DFT results

Crystal & Symmetry & Case & Functional & Remark & Result & experiment \\
\hline
hexagonal TaNbCo$_6$ & P$\bar{6}$m2 & neutral oxygen in an interstitial position, relative to the pure elements, supercell of 24 atoms & r2SCAN+rVV10 & - & E$_f$ -1.1 eV & - \\
(10$\bar{1}$0) wurtzite cadmium(II) sulfide surface & - & 18.1-Å-thick slab & r²SCAN & - & E$_{vac}$ − E$_{VBM}$ 6.2 eV & CdS (P63mc): ionisation energy = 7.21 eV \\
costibite CoSbS & Pmn21 & neutral Sb-on-Co antisite, 24-atom cell, from the pure elements & r²SCAN & doubtful: it includes the strain energy of another functional's geometry & E$_f$ 4.6 eV & - \\
(101) tetragonal CoNiSi$_4$ surface & P4/mmm & 6.2-Å-thick slab & DFT-LDA & doubtful & DOS near E$_F$ (about ±0.2 eV) 0.241 states/eV per atom & - \\
WGeSi & Cmcm & - & GGA-PBEsol & - & DOS near E$_F$ (about ±0.2 eV) 0.169 states/eV per atom & - \\
ruthenium metal & - & (0001)-oriented film, ≈9 Å thick, Ru → Pd substitution at the outermost Ru sites & PBEsol+SOC & - & DOS near E$_F$ (about ±0.2 eV) 1.091 states/eV per atom & - \\
rhombohedral PtCoO$_2$ & R$\bar{3}$m & iron incorporated on the cobalt sublattice, sublattice concentration 1/7 & WC & doubtful: it includes the strain energy of another functional's geometry & substitution energy -0.1 eV & - \\
tetragonal Ge$_2$Si & I$\bar{4}$m2 & neutral missing silicon atom, supercell size: 30 atoms & GGA-PBE & - & average nearest-neighbor outward relaxation at the defect site -0.276 Å; maximum displacement of a host atom from its unrelaxed position 0.323 Å & - \\
orthorhombic Ni$_4$GeSi & Pmn2$_1$ & - & GGA-PBEsol & - & average volume per atom 11 Å³/atom & - \\
LaNbO4 & I41/a & (001) surface, 5.9 Å film & GGA-PBE & - & theoretical E$_g$ 4.2 eV & bulk LaNbO4 (monoclinic fergusonite, C2/c): band gap = 4.35 eV (powder, UV-vis diffuse reflectance) \\
2H-tin(IV) sulfide & P$\bar{3}$m1 & isolated sheet, thickness of 2 layers & PBE+D3(BJ) & - & theoretical lowest direct bandgap 1.751 eV & bulk SnS2 (P-3m1): smallest direct gap = 2.88 eV (optical measurement) \\
rhombohedral Ga$_4$AlP$_5$ & R3m & - & revPBE & - & directionally averaged hole effective mass (harmonic mean) 0.248 m₀ & - \\
cubic Ta$_3$Ti & Fm$\bar{3}$m & neutral missing titanium atom, supercell size: 32 atoms & GGA-PBE & - & average nearest-neighbor outward relaxation at the defect site -0.168 Å; maximum displacement of a host atom from its unrelaxed position 0.168 Å & - \\
Li3Cd & Fm-3m & - & GGA-PBEsol & - & DOS near E$_F$ (about ±0.4 eV) 0.425 states/eV per atom & - \\
trigonal GeSi$_2$ & P3m1 & neutral missing germanium atom (next to 4 Si), supercell size: 36 atoms & GGA-PBE & - & theoretical electronic gap between occupied and empty levels 0.000 eV & - \\
rock-salt NaCl & Fm-3m & (110) surface, 11.9 Å film & WC & doubtful: it includes the strain energy of another functional's geometry & surface energy per unit area 0.4 J/m2 & NaCl (Fm-3m): surface energy = 0.3 J/m² (in air, splitting) \\
hexagonal Mo$_2$S$_3$Se & P$\bar{6}$m2 & iron incorporated on the molybdenum sublattice (site 1 of 3), sublattice concentration 1/12 & PBE+D3(BJ) & - & unit-cell parameter a 3.172 Å; lattice constant c 24.42 Å; average distance from the dopant site to its 6 nearest neighbors 2.370 Å; volume change per atom -0.620 % & - \\
tetragonal CABB & P4/mmm & - & DFT-LDA & - & theoretical E$_g$ 0.0 eV & Cs2AgBiBr6 (Fm-3m): band gap = 2.3 eV (indirect) \\
Ni4Al3Sn & Im-3m & neutral Al-on-Ni antisite, 32-atom cell, from the pure elements & DFT-LDA & doubtful: it includes the strain energy of another functional's geometry & E$_f$ 1.8 eV & - \\
3R-MoS2 & R3m & sheet, 1 layer & MACE-MPA-0+D3(BJ) (machine-learned potential) & - & cleaving energy 0.6 J/m2 & - \\
tetragonal Tl$_2$NiSnTe$_4$ & I$\bar{4}$2m & - & GGA-PBEsol & - & average volume per atom 28 Å³/atom & - \\
(010) monoclinic Li$_2$LuBiS$_4$ surface & C2/m & 9.6-Å-thick slab & GGA-PBEsol & - & E$_{vac}$ − E$_{VBM}$ 5.0 eV & - \\
cubic Zn$_4$Te$_3$Se & P$\bar{4}$3m & - & PBE+U & doubtful & static dielectric constant ε$_0$ 12 & - \\
Ga4TeSe2S & P3m1 & - & PBE+D3(BJ) & - & unit-cell parameter a 3.815 Å; lattice constant c 15.97 Å & - \\